{"compound": "CuNbF₆", "space_group": "R3̄", "system": "(011̄2) face", "method": "r²SCAN+rVV10", "ionization energy [eV]": 5.54}
{"compound": "Eu₂MgH₆", "space_group": "P3̄m1", "method": "DFT-r2SCAN", "largest atomic moment [μB]": 6.70, "magnetisation [T]": 1.60, "lead of parallel spins over the best other order [meV per magnetic atom]": 17}
{"compound": "FeAl₂O₄", "space_group": "Fd3̄m", "method": "DFT-r2SCAN", "net moment [μB/atom]": 0.00}
{"compound": "LaMg2Ni", "space_group": "Cmcm", "system": "(130) surface, no spin", "method": "r²SCAN+rVV10", "work function [eV]": 3.31}
{"compound": "Li₂SrSnTe₄", "space_group": "I4̄2m", "method": "r²SCAN+rVV10", "shear modulus [GPa]": 13, "Young's modulus [GPa]": 35}
{"compound": "gahnite (ZnAl₂O₄)", "expt.": "bulk modulus 201.7 GPa (gahnite, powder, isothermal, third-order Birch-Murnaghan, unusually high K' = 7.62), volume 9.46 Å³/atom (diffraction)", "method": "AFQMC on the volume (with the RPA's size correction)", "bulk modulus by AFQMC [GPa]": 228.7, "volume by AFQMC [Å³ per atom]": 9.49, "correction by AFQMC to the volume [%]": 0.7}
{"compound": "Co₂WAl", "space_group": "Fm3̄m", "method": "DFT-r2SCAN", "net moment [μB/atom]": 0.74}
{"compound": "TiMnSn4", "space_group": "P6222", "method": "DFT-r2SCAN", "bulk modulus [GPa]": 67}